First-principles data

CaNb2O6 (Pbcn)
functional: DD-r2SCANH with spin-orbit coupling
calculated bandgap energy: 6.2 eV

Sb4As2S3 (P-3m1, #164)
functional: HSE06+D3
E_f: -0.1 eV atom⁻¹

Hf2Te3 (R-3, #148), point defect N_i
functional: r2SCAN+rVV10
E_b of one added N atom: 0.57 eV
relaxation volume of one N interstitial: 16.6 Å^3
net cell magnetic moment change ΔM for one added N atom: 0.00 μ_B

Ti3GeO8 (P2/m)
functional: HSE
calculated lowest direct bandgap: 3.26 eV
mass density: 4.74 g/cm3
signed distance to the hull of all other phases (positive above): 28 meV atom⁻¹

Y4Ni3Ge (Pmm2, #25)
functional: r²SCAN
mass density: 5.99 g/cm3
signed distance to the hull of all other phases (positive above): 39 meV atom⁻¹
E_coh per atom: 4.82 eV atom⁻¹
DOS(E_F): 0.72 per eV per atom

ThRh4B4 (P42/nmc, #137)
functional: GGA-PBEsol
mass density: 10.71 g/cm3
signed distance to the hull of all other phases (positive above): 22 meV atom⁻¹
DOS(E_F): 0.36 per eV per atom

BaRhIn2 (Cmcm, #63)
functional: r2SCAN, for its lowest face
surface formation energy per unit area: 0.67 J/m^2
Φ: 2.01 eV

Tb2FeCo3 (R-3m)
functional: r²SCAN
energy cost of the most favourable interchange of two atoms of different species: 0.11 eV

Nb8Zn (I4/mmm, #139)
functional: r²SCAN
average volume per atom: 18 Å3/atom

Y2Co2Cu (Immm, #71)
functional: r²SCAN
incompressibility: 92 GPa

PdAu2Te6 (P-31m, #162)
functional: r2SCAN+rVV10
E_f: -0.2 eV atom⁻¹

Hf5Zr2N2 (C2/m, #12), point defect He_i
functional: r²SCAN
E_b of one added He atom: -2.36 eV
relaxation volume of one He interstitial: 6.5 Å^3
net cell magnetic moment change ΔM for one added He atom: 0.00 μ_B

CsNaTe (P4/nmm)
functional: HSE06+D3
average volume per atom: 37 Å3/atom

NaCu4S4 (P-3m1, #164)
functional: r²SCAN
elastic shear modulus: 24 GPa
elastic modulus: 63 GPa

Na3NbO4(20-1) (C2/m, #12)
functional: r2SCAN+rVV10
γ_surf: 1.0 J/m^2

ordered Mg0.5Zn0.5O (I41/amd, #141)
functional: HSE
calculated lowest direct bandgap: 4.89 eV
lab value: Mg0.5Zn0.5O (alloy, P63mc): band gap 4.5 eV (film)

LaRhBi2 (P4/nmm, #129)
functional: r2SCAN+rVV10
remark: the magnetic order is undecided
net magnetization: 0.1 μB/atom

TiAsTe(010) (Immm, #71)
functional: GGA-PBEsol
electron work function: 4.9 eV

ordered AuIn0.5Ga0.5 (P21/m, #11)
functional: r2SCAN+rVV10
mass density: 12.47 g/cm3
signed distance to the hull of all other phases (positive above): 15 meV atom⁻¹
E_coh per atom: 3.55 eV atom⁻¹
DOS(E_F): 0.28 per eV per atom

Mn5Fe5Si6 (Amm2)
functional: r²SCAN
average volume per atom: 12 Å3/atom

Sr5Mo2N7 (P-1, #2), wavelength: 450
functional: HSE06 with independent particles
HSE06 high-frequency dielectric constant in the independent-particle approximation: 5.38

V2Al5Ge5 (Cmcm, #63)
functional: GGA-PBEsol
incompressibility: 106 GPa

CuHg2AlTe4 (I-4, #82)
functional: r2SCAN+rVV10
mass density: 6.81 g/cm3
signed distance to the hull of all other phases (positive above): -5 meV atom⁻¹
E_coh per atom: 2.71 eV atom⁻¹

Y2PtGe (P21/m, #11), point defect H_i
functional: r²SCAN
E_b of one added H atom: 0.22 eV
relaxation volume of one H interstitial: -0.4 Å^3
net cell magnetic moment change ΔM for one added H atom: 0.00 μ_B

Mg11Mn2O13 (P-1, #2)
functional: r2SCAN+U
maximum local moment m_max: 4.21 μ_B
saturation magnetisation μ_0M_s: 0.00 T
lowest energy among non-FM spin configurations, referenced to FM: -14 meV per magnetic atom

YSb3S6(101) (P21/m, #11)
functional: r2SCAN+rVV10
remark: perhaps lowered by a distortion
γ_surf: 0.3 J/m^2

NiTeO3 (Pnma, #62)
functional: r2SCAN+U+rVV10
maximum local moment m_max: 1.69 μ_B
saturation magnetisation μ_0M_s: 0.00 T
lowest energy among non-FM spin configurations, referenced to FM: -26 meV per magnetic atom
lab value: ordered moment 1.88 μB (for Ni, along b, 2.5 K, neutron powder diffraction)

ZrNi4As2 (P42/mnm, #136), compare: elements
functional: GGA-PBEsol
V_0 (PBEsol): 12.95 Å3/atom
E_f (PBEsol): -0.615 eV atom⁻¹
largest magnetic moment on any atom in GGA-PBEsol: 0.00 μ_B

B1 LaSe(100)
functional: r2SCAN+rVV10
electron work function: 2.4 eV

KBi2CuS4(130) (Cmc21, #36)
functional: r2SCAN+rVV10
IP: 4.4 eV

Ca2TiPt7As2P (I-4m2, #119)
functional: r²SCAN
incompressibility: 153 GPa

Sr2AuSb (Fm-3m)
functional: HSE
calculated lowest direct bandgap: 0.97 eV